Formula & Space group & Case & Functional & Remark & Result & measured \\
\hline
monoclinic SnSe5 & C2/m & - & r2SCAN's bands fitted to HSE06's (with spin-orbit coupling) & - & band gap of the bands used, in HSE06 with spin-orbit coupling 1.07 eV & - \\
cubic BiSb4S8 & F-43m & - & G0W0 from r2SCAN & - & narrowing of the bands at the Fermi level by G0W0 from r2SCAN -7 %; occupied bandwidth by G0W0 from r2SCAN 5.48 eV; quasiparticle weight Z at the Fermi level by G0W0 from r2SCAN 0.645 & - \\
orthorhombic TiCo5 & Cmmm & - & DFT (r2SCAN) & - & volume 11.4 Å³ per atom & - \\
tetragonal GaAlSb2 & P-4m2 & - & DFT (r2SCAN) & - & net magnetic moment 0.00 μB per atom & - \\
Tl4As2O7 & C2/c & - & DFT (r2SCAN) & - & electronic permittivity by r2SCAN 4.65 & - \\
rhombohedral NaCu4As2 & R-3m & - & r2SCAN+rVV10 & - & net magnetic moment 0.00 μB per atom & - \\
NaCrO2 & P63/mmc & - & r2SCAN+U & - & shear modulus 83 GPa; Young's modulus 206 GPa & - \\
rhombohedral ZnInAsSe & R3m & - & G0W0 from r2SCAN (with r2SCAN's spin-orbit coupling added) & - & calculated least direct gap by G0W0 with spin-orbit coupling 0.99 eV; calculated excess of the least direct gap over the band gap by G0W0 with spin-orbit coupling 0.00 eV & - \\
trigonal Bi2FeO6 & P312 & - & r2SCAN+U & - & net magnetic moment 0.47 μB per atom & - \\
monoclinic La2MgTiO6 & P2_1/c & - & r2SCAN+U & - & density 6.05 g/cm³; energy above competing phases -32 meV/atom & - \\
monoclinic MgGa2SnN4 & Pc & - & DFT (r2SCAN) & - & calculated band gap 1.78 eV & - \\
tetragonal Bi2OSe2 & P4/nmm & temperature: 900, bands: hse06, carriers: holes, doping: 19 & strained cells' stresses (r2SCAN+rVV10) & - & longitudinal modulus, as AMSET was given it 98 GPa & - \\
pyrophanite (MnTiO3) & R-3 & - & Boltzmann equation in r2SCAN+U & without scattering by spins & ratio of the best direction's lattice thermal conductivity to the worst's at 300 K by the Boltzmann equation in r2SCAN+U 1.17; lattice thermal conductivity in its worst direction at 300 K by the Boltzmann equation in r2SCAN+U 7.48 W/(m K); mean lattice thermal conductivity in r2SCAN+U at 300 K 8.30 W/(m K) & - \\
Sc2WC2 & C2/m & spin-orbit: if heavy & Eliashberg theory (on r2SCAN's linear response, with PBEsol's spin-orbit correction) & - & superconducting temperature by isotropic Eliashberg theory 1.0 K; superconducting temperature by anisotropic Eliashberg theory in r2SCAN, with any correction for spin-orbit coupling 1.0 K; electron-phonon coupling λ 0.44; logarithmic mean energy of the phonons that couple in r2SCAN, with any correction for spin-orbit coupling 28.1 meV; Sommerfeld coefficient γ in r2SCAN, with any correction for spin-orbit coupling 6.82 mJ/(mol K²); London penetration depth without defects in r2SCAN, with any correction for spin-orbit coupling 82 nm & - \\
monoclinic Cr2F5 & C2/c & - & DFT (r2SCAN) & - & volume 12.7 Å³ per atom & volume = 12.87 Å³/atom (diffraction) \\
Ba4Bi2I & I-42d & - & Meep, on r2SCAN+rVV10 & - & wire-grid extinction ratio at 365 nm 18.7 dB; wire-grid transmittance at 365 nm 69 % & - \\
tetragonal Ga4GeSb2Te & I-4 & temperature: 600, bands: hse06, carriers: holes, doping: 19 & strained cells' stresses (r2SCAN+rVV10) & - & longitudinal modulus, as AMSET was given it 101 GPa & - \\
brannerite-type ZnV2O6 & - & - & ensemble Monte Carlo (on r2SCAN's valleys corrected by HSE06) & with couplings borrowed from higher states & electron mobility along the field by Monte Carlo 6 cm²/(V s); mean energy of electrons at 300 kV/cm 0.042 eV; mean velocity of electrons over their first 50 nm at 300 kV/cm 0.145 10⁷ cm/s; drift velocity of electrons at 300 kV/cm 0.15 10⁷ cm/s & - \\
tetragonal RbMg4Bi3 & P4/mmm & - & r2SCAN+rVV10 with the gap of HSE06, with independent particles & - & film's extinction coefficient k at 193 nm 1.96; film's refractive index n at 193 nm 0.76 & - \\
trigonal BiPdSbO6 & P312 & - & r2SCAN's bands fitted to HSE06's (with spin-orbit coupling) & - & band gap of the bands used, in HSE06 with spin-orbit coupling 1.61 eV & - \\
tetragonal La3Ti2N6 & I4/mmm & - & DFT (r2SCAN) & - & volume 14.6 Å³ per atom & - \\
rhombohedral RbTbSe2 & R-3m & - & DFT (r2SCAN) & - & shear modulus 25 GPa; Young's modulus 62 GPa & - \\
tetragonal Ti2Cu & I4/mmm & - & r2SCAN, from the optical spectrum & - & plasma energy of the free electrons 3.54 eV & - \\
SrLu2S4 & Pnma & - & r2SCAN+rVV10 & - & density 5.77 g/cm³; energy above competing phases -60 meV/atom; cohesive energy 5.77 eV/atom & density = 5.84 g/cm³ (CaFe2O4 type, X-ray density) \\